Calculated properties

ordered Sb$_{2}$Se$_{1.5}$Te$_{1.5}$ (No. 12), under an applied pressure of 3 GPa | DFT-LDA | volume: 27.3 Å³ per atom
BaZrO$_{2}$Cl$_{2}$ (No. 99) | PET-OMat-S (machine-learned potential) (remark: doubtful: it relaxed to a cell whose proportions differ from the given one's by over 8%) | volume: 21.0 Å³ per atom
ordered Hf$_{0.75}$Zr$_{0.25}$O$_{2}$ (No. 25), -1.2% (100) biaxial strain | DFT (PBE) | volume: 11.1 Å³ per atom
hcp Mn | DFT (PBE) | volume: 10.7 Å³ per atom [measured: Mn (I-43m): volume = 12.20 Å³/atom (diffraction)]